* O6PbSrTi2 in P4mm, No. 99: DFT-PBEsol (remark: doubtful) hole mass (harmonic mean over directions) 1.458 m_e
* In3N7Sc4 in R-3m, No. 166, R-3m chemical order, 43% hetero-pairs: PET-OMAD-S (machine-learned potential) elastic Debye temperature 603.7 K
* PTa in I41md, No. 109, uniaxial strain ∥ [100]: -4.5%: DFT (LDA) volume 15 Å³/atom
* SiNiGe in P63/mmc: DFT-PBEsol energy of formation 0.2 eV/atom
* Ga2GeSe2Te2 in I-4m2, No. 119: SCAN (remark: doubtful: it includes the strain energy of another functional's geometry) energy of formation -0.1 eV/atom
* Fe6GaSn in P4/mmm, No. 123: DFT-PBEsol net moment 1.7 μB/atom
* ordered W0.5Mo0.5Se2, 2D sheet, strained +4.5% along both in-plane axes: HSE06@PBE electron affinity 3.8 eV
* O2W in I41/amd, No. 141: AM05 calculated band gap 0.0 eV
* GaO6Pb2Sb in P4/mmm, No. 123, under uniaxial strain of +2.25% in the [110] direction, other dimensions fixed: SevenNet-l3i5 (machine-learned potential) energy relative to the unstrained cell 5.407 meV/atom, uniaxial stress, positive in tension 5.781 GPa
* NbSTe, 2D sheet: DFT-PBE density of states within about 0.2 eV of the Fermi level 1.155 states/eV per atom
* SbNbAs2Cl2 in P-6m2: DFT (LDA) (remark: doubtful: it includes the strain energy of another functional's geometry) energy of formation -0.3 eV/atom
* Sc4Se3Te3 in C2: DFT-PBEsol mean distance from the Sc site to its first shell of neighbours 2.771 Å
* V2Mo2SSe7 in P3m1: rev-vdW-DF2 density 6.109 g/cm³, mean distance to the nearest neighbour 2.492 Å, lattice constant a 3.293 Å, lattice constant c 25.43 Å, mean distance from the V site to its 6 nearest neighbours 2.461 Å
* AlGaO3 in R3c, No. 161: MACE-MPA-0+D3(BJ) (machine-learned potential) volume 9 Å³/atom
* SnS in F-43m: r²SCAN+rVV10 density 3.741 g/cm³, mean distance to the nearest neighbour 2.791 Å, lattice constant a 6.445 Å, shortest distance from Sn to another atom 2.791 Å; vs measured: SnS (Pnma): density = 5.08 g/cm³ (288 to 298 K)
* NbO4Y in P21/c, No. 14, (100) biaxial strain, ε = -0.5%: DFT (LDA) volume 13 Å³/atom; vs measured: unstrained NbO4Y (C2/c): volume = 12.22 Å³/atom (diffraction)